- Sc<sub>2</sub>GeAt<sub>2</sub> in R-3m, -3% isotropic strain within the (0001) plane: rev-vdW-DF2 mean atomic volume 28 Å³/atom
- Ru<sub>4</sub>LiGaGe<sub>2</sub> in P4/mmm: PBEsol DOS within ~0.2 eV of E<sub>F</sub> 0.855 states/eV per atom
- Co<sub>2</sub>Ag<sub>2</sub>CuRh in C2/m: HSEsol DOS within ~0.4 eV of E<sub>F</sub> 0.317 states/eV per atom, electron spin polarization in an energy window around E<sub>F</sub> -24.89 %, largest local spin magnetic moment μ<sub>spin</sub> 2.288 μB
- LaHg2Tl in Fm-3m: r2SCAN (remark: doubtful) DOS within ~0.2 eV of E<sub>F</sub> 0.366 states/eV per atom
- Bi<sub>2</sub>InS<sub>4</sub>Cl in C2/m: PET-OMAD-S (machine-learned potential) ΔH<sub>f</sub> -0.6 eV atom⁻¹
- LaSrZn<sub>2</sub>Sn<sub>2</sub> in P-3m1: PET-OMat-S (machine-learned potential) incompressibility 43 GPa
- MoGa in I41/amd: r2SCAN DOS within ~0.2 eV of E<sub>F</sub> 0.565 states/eV per atom
- C<sub>6</sub>H<sub>6</sub>O<sub>4</sub> in P2<sub>1</sub>: HSE06+D3 mean atomic volume 9 Å³/atom [experimental value: volume 9.73 Å³/atom (173 K, diffraction)]
- MgLaIrGe<sub>2</sub> in I-4m2, uniaxially strained by +2.4% along [001]: r2SCAN DOS within ~0.2 eV of E<sub>F</sub> 0.430 states/eV per atom, energy relative to the unstrained structure 4.743 meV/atom, tension-positive uniaxial stress 3.151 GPa
- beta-cristobalite SiO2 in I-42d, -2.4% biaxial strain in the (100) plane: PBEsol energy relative to the unstrained structure 5.740 meV/atom, avg. in-plane stress (+ = tension) -2.309 GPa
- Sc<sub>2</sub>AuAg in Pmma: r2SCAN ΔH<sub>f</sub> -0.4 eV atom⁻¹
- H<sub>2</sub>GaCl<sub>5</sub> in P1: SevenNet-l3i5+D3(BJ) (machine-learned potential) lowest Γ-point phonon frequency excluding acoustic modes (imaginary reported as negative) 44.13 cm⁻¹